DFT results

Formula & Space group & Case & Theory & Remark & Result & measured \\
\hline
Pt5Au & P4/mmm & +2.4% biaxial strain in the (001) plane & HSE06 & without LO-TO splitting & top zone-centre optical mode 197 cm-1 & - \\
tetragonal YIn4As5 & I-4m2, No. 119 & - & optB86b-vdW & - & theoretical band gap 0.00 eV & - \\
rhombohedral AlFBrI & R3m, No. 160 & - & r2SCAN+D3(BJ) & - & average electron effective mass 0.90 mₑ & - \\
gallium(III) arsenide & - & +4.5% shear strain between [001] and [110] & GFN1-xTB (tight binding) & without LO-TO splitting & top zone-centre optical mode 222 cm-1 & unstrained GaAs (F-43m): highest zone-centre phonon = 268.2 cm⁻¹ (far-infrared ellipsometry) \\
TiZrSn2Bi2 & P4mm & - & r²SCAN & - & formation energy -0.27 eV/atom & - \\
cubic Y3Mg & Pm-3m, No. 221 & - & HSE06 & doubtful: it includes the strain energy of another functional's geometry & formation energy 0.04 eV/atom & - \\
monoclinic MgZn5S2Te4 & Cm, No. 8 & - & r2SCAN+rVV10 & - & mean atomic volume 25.6 Å3/atom & - \\
trigonal copper germanium sulfide & P31m, No. 157 & on the lattice of Cu2GeSe3 & r²SCAN & - & average nearest-neighbor distance ⟨dNN⟩ 2.300 angstrom; ⟨d⟩ from the S site to its 4 NNs 2.438 angstrom & - \\
rhombohedral Ag3WO3F3 & R3, No. 146 & - & r²SCAN & - & min. optical phonon freq. at Γ (imag. as negative) 32.50 cm-1; relative permittivity εr (electronic contribution, averaged over directions) 4.006; orientationally averaged refractive index in the long-wavelength limit 2.002 & - \\
rhombohedral LuScB2O6 & R-3, No. 148 & -0.5% uniaxial strain along [0001] & HSE06 & - & a 4.841 angstrom; lattice constant c 15.73 angstrom; density ρ 5.266 g/cm³; average nearest-neighbor distance ⟨dNN⟩ 1.536 angstrom; min. Sc–1NN distance 2.120 angstrom; longest Sc–neighbour distance in the first coordination sphere 2.120 angstrom & - \\
trigonal HfNb2C3 & P-3m1, No. 164 & - & SevenNet-l3i5 (machine-learned potential) & - & min. optical phonon freq. at Γ (imag. as negative) 109.6 cm-1 & - \\
CaZn3Al4 & P4/mmm & - & GGA-PBEsol & - & intrinsic resistivity at 300 K 10.7 micro-ohm cm & - \\
hexagonal titanium(II) sulfide & P-6m2, No. 187 & - & LDA & - & mean atomic volume 14.0 Å3/atom & TiS (R-3m): volume = 14.86 Å³/atom (diffraction) \\
rhombohedral MgCdZnS3 & R3m, No. 160 & - & GGA-PBEsol & - & orientationally averaged refractive index in the long-wavelength limit 2.328 & - \\
monoclinic Ac2Lu2Te5S & Cm, No. 8 & -1.6% biaxial strain in the (010) plane & r²SCAN & - & mean atomic volume 32.3 Å3/atom & - \\
orthorhombic TaNb2V2Mo & Cmmm, No. 65 & - & HSE06 & without LO-TO splitting & top zone-centre optical mode 252 cm-1 & - \\
β-HgS & F-43m & - & GGA-PBEsol & - & mean atomic volume 25.5 Å3/atom & volume = 25.05 Å³/atom (diffraction) \\
monoclinic Ga3AlP3Sb & Cm, No. 8 & - & HSE06 & without LO-TO splitting & top zone-centre optical mode 418 cm-1 & - \\
rhombohedral Al4C3 & R-3m & - & HSE06 & - & mean atomic volume 11.4 Å3/atom & volume = 11.42 Å³/atom (diffraction) \\
rhombohedral Cs3K2AgSb2 & R-3m, No. 166 & -4.5% biaxial strain in the (0001) plane, other dimensions held & TPSSh & - & theoretical band gap 1.88 eV & - \\
trigonal TaNbSi2C4 & P3m1, No. 156 & -3% biaxial strain in the (10-10) plane & GGA-PBEsol & doubtful & electronic DOS in a window of about ±0.2 eV centered on the Fermi energy 0.331 states/eV per atom & - \\
orthorhombic Ag2SnTe3 & Imm2, No. 44 & - & GGA-PBEsol & metallic, and in good metals electrons carry most of the heat; the lattice part leaves out scattering by electrons, so may be too high & min. optical phonon freq. at Γ (imag. as negative) 23.53 cm-1; lattice thermal conductivity at 300 K, averaged over x, y and z 1.589 W m⁻¹ K⁻¹; average κL at 300 K (isotopically pure) 1.596 W m⁻¹ K⁻¹ & - \\
orthorhombic Ti3TaNb2Mo3Al3 & Cmm2, No. 35 & - & GGA-PBEsol & - & formation energy -0.28 eV/atom & - \\
rhombohedral In5N4P & R3m, No. 160 & -2.25% uniaxial strain along [0001] & optB88-vdW & - & theoretical band gap 0.00 eV & - \\